DFT-PBEsol predicts that the (11-20) surface of YScAlN3 [P3m1] (9.5 Å film) has an ionization energy of 3.21 eV. HSE06@PBE predicts that a sheet of rhombohedral MoS2 (layer count 3) (remark: doubtful) has an ionization energy of 5.33 eV. In experiments on MoS2 (2H monolayer, P63/mmc), the ionisation energy is 6.02 eV (monolayer, UPS).